Calculated properties

We ran r2SCAN+SOC on Ba<sub>2</sub>N<sub>2</sub>H [No. 15] and found that its computed bandgap energy is 0.0 eV. We ran DFT (PBEsol) on Cu<sub>2</sub>CoCrO<sub>4</sub> [No. 12] (biaxially strained by +2.4% in the (001) plane) and found that its magnetization M is 0.0 Bohr magnetons per atom. When HfH<sub>2</sub>S<sub>2</sub> [No. 12] is calculated with r2SCAN+D3(BJ) (remark: doubtful: the cell may not be fully relaxed), the highest phonon frequency at q = 0 for the cell used in the calculation is 4356 cm-1. We ran SCAN on B<sub>3</sub>As<sub>2</sub>Sb [No. 115] (remark: doubtful: it includes the strain energy of another functional's geometry) and found that its enthalpy of formation is 0.1 eV/atom. We ran PET-OMAD-S (machine-learned potential) on Rb4ZnSb2 [R-3m] and found that its enthalpy of formation is -0.4 eV/atom. We ran vdW-DF-C09 on Sc<sub>4</sub>BiSb<sub>3</sub>Se<sub>4</sub> [No. 107] and found that its DOS near E<sub>F</sub> (about ±0.4 eV) is 0.469 states/eV per atom. When RhPb<sub>2</sub> [No. 225] is calculated with DFT (PBEsol), the volume is 24 Å³/atom. In experiments on RhPb2 (I4/mcm), the volume is 21.64 Å³/atom (diffraction). We ran GAM on gamma titanium monoaluminide and found that its volume is 16 Å³/atom. When Ta<sub>2</sub>V<sub>2</sub>WCr [No. 99] is calculated with hybrid DFT (HSE06), the volume is 15 Å³/atom. We ran LDA (VWN) on TaCo3 [I4/mmm] and found that its computed bandgap energy is 0.0 eV. When orthorhombic strontium zirconium oxide [No. 62] (biaxially strained by +1% in the (001) plane) is calculated with rigid-ion Morse (force field), the E<sub>strained</sub> − E<sub>unstrained</sub> is 2.529 meV atom⁻¹ and the average in-plane stress (σ<sub>xx</sub> + σ<sub>yy</sub>)/2 (tensile > 0) is 2.869 GPa. When RuAsP [No. 31] (biaxially strained by +2% in the (001) plane) is calculated with DFT (PBEsol), the E<sub>strained</sub> − E<sub>unstrained</sub> is 15.35 meV atom⁻¹ and the average in-plane stress (σ<sub>xx</sub> + σ<sub>yy</sub>)/2 (tensile > 0) is 7.732 GPa. When BaCo<sub>2</sub>Si<sub>2</sub> [No. 139] is calculated with hybrid DFT (HSE06), the frequency of the lowest Γ-point optical mode (negative values denote imaginary frequencies) is 112.7 cm-1. When TeO3 [R-3c] (at 2 GPa) is calculated with DFT (r2SCAN), the compression modulus is 124 GPa. When Pb2SeTe [R-3m] (+1.5% biaxial strain in the (0001) plane) is calculated with DFT (r2SCAN) (remark: without LO-TO splitting), the highest phonon wavenumber at q = 0 (without LO–TO splitting) is 136 cm-1. We ran DFT (PBEsol) on ZrFe<sub>5</sub>O<sub>3</sub> [No. 157] (same cell size and shape as ZrTi<sub>5</sub>O<sub>3</sub>) (remark: without LO-TO splitting) and found that its highest phonon wavenumber at q = 0 (without LO–TO splitting) is 558 cm-1.